Simulation summary

According to PBEsol, SnInPt (#216) has an average volume per atom of 21.9 Å^3/atom.
According to HSE06@PBE, CaGa₂Se₄ (calcium selenogallate) (#82) has a calculated band gap E_g of 3.15 eV.
According to Stillinger-Weber (force field), ordered HgS₀.₂₅Se₀.₂₅Te₀.₅ (#156) has an average volume per atom of 29.9 Å^3/atom.
At the PET-OMat-S+D3(BJ) (machine-learned potential) level, ordered In₀.₇₅Ga₀.₂₅Se₀.₇₅S₀.₂₅ (#156) (+3% biaxial strain in the (0001) plane, other dimensions held) shows a strain energy of 13.76 meV per atom and a mean in-plane stress (negative in compression) of 2.433 GPa.
According to PET-OMat-S (machine-learned potential), Zn₆WTi (#123) has a min. optical phonon freq. at Γ (imag. as negative) of 112.3 1/cm.
According to LAK, Sn3Si2C3 (Amm2) has a D(E) averaged from about 0.2 eV below to about 0.2 eV above E_F of 0.325 states/eV per atom.
According to PBE+D3(BJ), WPBr (#187) has an average volume per atom of 17.8 Å^3/atom.
At the PBEsol level, TlAlO2 (Fd-3m) (on the lattice of KAlO2) shows a calculated band gap E_g of 2.11 eV.
At the MEAM (force field) level, B2 FeCo (#221) shows an energy relative to the CuPt-type phase of 24.19 meV per atom.
According to SCAN, beta-molybdenum diboride (#166) has a D(E) averaged from about 0.2 eV below to about 0.2 eV above E_F of 0.300 states/eV per atom.
According to PBEsol, Ru₂NbTi (#225) (at 15 GPa) has an average volume per atom of 14.0 Å^3/atom.
According to PBE, Al₂LuYO₆ (#164) (-0.8% biaxial strain in the (0001) plane) (remark: doubtful) has an average electron effective mass of 0.38 mₑ.
At the SevenNet-0 (machine-learned potential) level, Sn₂CdPb₃Te₆ (#65) shows an average volume per atom of 33.6 Å^3/atom.
According to PBE+D3(BJ), GaS (gallium(II) sulfide) (#166) (-1% uniaxial strain along [1-100]) has a cell parameter a of 3.592 Å, a unit-cell edge length c of 23.12 Å, a density ρ of 3.900 g/cm3, an average distance from each atom to its closest neighbor of 2.350 Å, a d_min(S–first shell) of 2.350 Å and a longest S–X distance (X = first-shell neighbor) of 2.356 Å. Experiment gives unstrained GaS (3-layer polytype, R-3m) a = 3.605, c = 23.45 Å (powder X-ray diffraction). Experiment gives unstrained GaS (hexagonal (lamellar), P63/mmc) a density of 3.86 g/cm³.
At the PBE level, A15 SnV₃ shows a ΔE_f of -0.08 eV per atom. Experimentally, it has a formation enthalpy of -66.9 kJ/mol (cubic, 298 K).
At the rev-vdW-DF2 level, ZnGeO₂ (#36) (at 4.5 GPa) shows a longest Ge–X distance (X = first-shell neighbor) of 1.888 Å and a relative change in volume ΔV/V_0 of -4.395 %.
At the PBE+U level, Sn₂GaGd (#122) shows a net magnetic moment μ of 0.00 Bohr magnetons per atom.
At the HSEsol level, AlGaInSb₃ (#156) shows a calculated direct band gap of 0.513 eV.
At the PBEsol level, AuInS₃ (#9) (-0.75% biaxial strain in the (001) plane) (remark: doubtful) shows a directional harmonic mean hole mass ⟨1/m_h*⟩⁻¹ of 1.445 mₑ.
According to MACE-MPA-0 (machine-learned potential), LuNbO₄ (lutetium niobate) (#115) has a min. optical phonon freq. at Γ (imag. as negative) of -157.7 1/cm.
According to GFN1-xTB (tight binding), Pb₃SnSe₄ (#65) (-1.5% biaxial strain in the (001) plane) has a strain energy of 6.373 meV per atom and a mean in-plane stress (negative in compression) of -2.801 GPa.
At the PBEsol+D3 level, ordered In₀.₅Ga₀.₅Se₀.₅Te₀.₅ (#160) (remark: doubtful: the gap is so narrow that the bands may be inverted) shows an average electron effective mass of 0.06 mₑ.
According to PBEsol, ZrTiO4 (Cmmm) (+4.5% shear strain between [100] and [010]) has an average distance from each atom to its closest neighbor of 1.988 Å, a d_min(Ti–first shell) of 1.958 Å and a longest Ti–X distance (X = first-shell neighbor) of 1.993 Å.
According to non-SCC DFTB (tight binding), hexagonal diamond (carbon) has an average volume per atom of 5.7 Å^3/atom. Experimentally, it has a volume of 5.56 Å³/atom (diffraction).
At the PBE level, Co6HfZr2Si6 (C2/m) (+3% biaxial strain in the (100) plane) shows a D(E) averaged from about 0.4 eV below to about 0.4 eV above E_F of 0.697 states/eV per atom, a strain energy of 22.80 meV per atom and a mean in-plane stress (negative in compression) of 8.213 GPa.
According to revPBE, ordered Ta₀.₅Nb₀.₅N (#44) has an average electron effective mass of 0.47 mₑ.
At the PBEsol level, CsRbClI (P4mm) (-1.2% biaxial strain in the (001) plane) shows an average volume per atom of 46.1 Å^3/atom.
According to r2SCAN, delafossite copper indium oxide (#166) (+1% biaxial strain in the (10-10) plane) has a min. optical phonon freq. at Γ (imag. as negative) of 120.3 1/cm.
At the PBE level, HfTi2VS8 (Pmmm) (+1% biaxial strain in the (100) plane) shows a net magnetic moment μ of 0.07 Bohr magnetons per atom.
According to PBE, ordered Hf₀.₂₅Zr₀.₇₅O₂ (#166) (at 2.5 GPa) has a relative change in volume ΔV/V_0 of -1.016 %.
At the PBEsol level, Mn₅Si₃ (#193) (+3% biaxial strain in the (0001) plane) shows a cell parameter a of 6.862 Å, a unit-cell edge length c of 4.451 Å, a density ρ of 6.567 g/cm3, an average distance from each atom to its closest neighbor of 2.315 Å, a d_min(Si–first shell) of 2.345 Å and a longest Si–X distance (X = first-shell neighbor) of 2.679 Å. As measured, unstrained Mn5Si3 (hexagonal D8_8, P63/mcm) has a = 6.898, c = 4.802 Å. As measured, unstrained Mn5Si3 (hexagonal, P63/mcm) has a density of 6.02 g/cm³ (theoretical density).
According to PBE+D3(BJ), zinc-blende boron phosphide (#216) has an energy relative to wurtzite of -12.71 meV per atom.